Calculated properties

According to r2SCAN+SOC, Ta2TiSi3C6 (P3m1, trigonal) has a volume of 12.1 Å³ per atom.
At the r²SCAN level, Mo3B2 (P4/mbm, tetragonal) shows a volume of 11.4 Å³ per atom.
At the GGA-PBEsol level, YAg2Si2 (I4/mmm) shows a formation enthalpy of -0.49 eV per atom.
When unstrained Ti6O (P-31m) is measured, the volume is 15.43 Å³/atom (diffraction). According to r²SCAN, Ti6O (P-31m, trigonal) (+3.6% uniaxial strain along [0001]) has a volume of 15.5 Å³ per atom.
At the GGA-PBEsol level, Sr2BiSbO6 (R-3) (at 8 GPa) shows a volume of 13.9 Å³ per atom.
At the r²SCAN level, Y2TiIn2 (Immm, orthorhombic) (on the lattice of Y2ScIn2) shows a mean distance to the closest neighbouring atom of 3.049 Å and a ⟨dNN⟩ (Ti site, 4-fold coordination) of 2.910 Å.
At the MACE-MPA-0 (machine-learned potential) level, K2BaSnI6 (R3, rhombohedral) (+1.6% uniaxial strain along [11-20]) shows a lowest optical phonon frequency at Γ (imaginary shown as negative) of 28.39 cm⁻¹.
According to r²SCAN, Li2GeSe2Te (Imm2, orthorhombic) (+1.5% biaxial strain in the (001) plane) has a volume of 26.2 Å³ per atom.
According to r²SCAN, BaCuBSe3 (C2/m, monoclinic) (at 2 GPa) has a volume of 23.5 Å³ per atom.
At the r²SCAN level, Sn2Ge4SeTe5 (P3m1) (remark: without LO-TO splitting) shows a highest Γ-point phonon frequency of 179 cm⁻¹.
At the optB88-vdW level, Ca2CoPtN (P4/mmm, tetragonal) shows a density of states N(E) averaged over approximately EF ± 0.2 eV of 0.500 states/eV per atom.
At the r²SCAN level, Cs2LiCdF6 (I4/mmm, tetragonal) shows a formation enthalpy of -2.55 eV per atom.
At the MACE-MPA-0 (machine-learned potential) level, Pd4PtAg4 (I4/mmm, tetragonal) shows a bulk modulus K of 121 GPa.
Experiment gives In5P2As3 (alloy, F-43m) a band gap of 0.79 eV (film, 77 K, photoluminescence). At the HSE06 level, In5P2As3 (I-4m2, tetragonal) shows a theoretical lowest direct bandgap of 0.721 eV and a mh* (harmonic average over directions) of 0.115 m_0.
At the HSE06 level, CaTiF6 (Fm-3m, cubic) shows a theoretical band-gap energy of 7.13 eV.
When BaMn2Bi2 (ThCr2Si2-type tetragonal, I4/mmm) at ambient pressure is measured, a = 4.49, c = 14.687 Å (300 K, powder XRD). According to r²SCAN, BaMn2Bi2 (I4/mmm, tetragonal) (at 0.5 GPa) has a length of lattice vector a of 4.492 Å, a c of 14.68 Å, a D_calc of 7.461 g cm⁻³ and a mean distance to the closest neighbouring atom of 3.010 Å.